Computed values

| Compound | Space group | Functional | ΔEf [eV/atom] | expt. |
|---|---|---|---|---|
| V3Mg3BaTlO12 | C2/c | r²SCAN | -2.71 | - |
| aluminum orthoniobate | I41md | r²SCAN | -3.03 | - |
| AlInHgSe4 | I-4 | HSE06+D3 | -0.68 | - |
| Ag2Hg2GaAsSe6 | Cm | r²SCAN | -0.29 | - |
| Ni4SiB | P4/nbm | r²SCAN | -0.32 | - |
| TaCsTe3 | P63/mmc | r2SCAN+rVV10 | -0.74 | - |
| Hf3ON3 | Pm-3m | r²SCAN | -1.69 | - |
| Ga2MoTi5H2 | P4/mmm | r²SCAN | -0.41 | - |
| CuZrPS | Pnma | r²SCAN | -1.11 | - |
| NiWLi6As4 | I222 | r2SCAN+rVV10 | -0.57 | - |
| cubic hafnium vanadate | Pa-3 | r2SCAN+U | -2.82 | - |
| Hf11C8Cl6 | P3m1 | r²SCAN | -1.43 | - |
| Pb4CuSe4Cl | P3m1 | HSEsol | -0.61 | - |
| ZnTi5B8 | P-6m2 | r²SCAN | -0.96 | - |
| Bi7TaH2 | C2/m | PBEsol | 0.00 | - |
| Hf11PtS24 | P-31m | HSE06+D3 | -1.64 | - |
| zinc aluminum telluride | I-4 | HSE06 | -0.61 | - |
| GeTe2Se2S6O18F6 | P-1 | HSE06+D3 | -1.32 | - |
| Zr15MgLi4N20 | P4/m | r²SCAN | -1.76 | - |
| 2H-molybdenum(IV) telluride | P63/mmc | r²SCAN | -0.30 | MoTe2 (P21/m): formation enthalpy -84 kJ/mol (powder, 298.15 K, quoted from O'Hare and Hope) |
| Ga2Zn5Cu5Ni3 | P4mm | r²SCAN | -0.16 | - |
| V4SiC3 | P63/mmc | r²SCAN | -0.56 | - |
| Nb2GaScO8 | P2 | r²SCAN | -2.95 | - |
| MgZn4Be3Te8 | P-4 | r²SCAN | -0.57 | - |
| copper(II) niobate | P222 | r2SCAN+U | -2.50 | - |
| AlZnCuAgSe4 | I-4 | r2SCAN+rVV10 | -0.55 | - |
| MoSnO2F6 | Amm2 | r2SCAN+U+rVV10 | -2.46 | - |
| niobium trisulphide | P21/m | vdW-DF-cx | -0.90 | - |
| SrMo2O7 | P21/c | r²SCAN | -2.42 | - |
| SnAu2Cu2 | R-3m | vdW-DF-cx | -0.01 | - |
| ZrMgTe2IBr | P3m1 | r2SCAN+rVV10 | -1.24 | - |
| Zn2Rb2As2Br | I4/mmm | r²SCAN | -0.87 | - |